Calculated properties

1. rhombohedral ScTi$_{4}$Co$_{3}$Pd$_{12}$ [R3m, #160]: DFT (PBEsol) mean atomic volume 14.0 Å^3/atom
2. tetragonal BaMnTaN$_{3}$ [I4mm, #107]: r2SCAN meta-GGA mean atomic volume 15.6 Å^3/atom
3. monoclinic gallium iron oxide [C2/m, #12]: r²SCAN+U total magnetic moment per atom 0.00 Bohr magnetons per atom; vs measured: FeGaO3 (orthorhombic Pc2_1n, Pna21): saturation moment per atom 0.09 μB (ceramic, 5 K, vibrating sample magnetometry)
4. orthorhombic AlVBO$_{4}$ [Imma, #74]: r2SCAN meta-GGA shear modulus G 168 GPa, E 414 GPa
5. trigonal Co$_{2}$B$_{2}$O$_{3}$Se$_{3}$ [P3, #143]: r²SCAN+rVV10 total magnetic moment per atom 0.00 Bohr magnetons per atom
6. triclinic InSnBSe$_{5}$ [P$\bar{1}$, #2]: r²SCAN+rVV10 total magnetic moment per atom 0.00 Bohr magnetons per atom
7. monoclinic Mn$_{2}$HfSi$_{2}$O$_{9}$ [Cm, #8]: r²SCAN+U+rVV10 total magnetic moment per atom 0.00 Bohr magnetons per atom
8. O1-NiO2 [P-3m1]: r²SCAN+rVV10 enthalpy of formation -0.93 eV atom⁻¹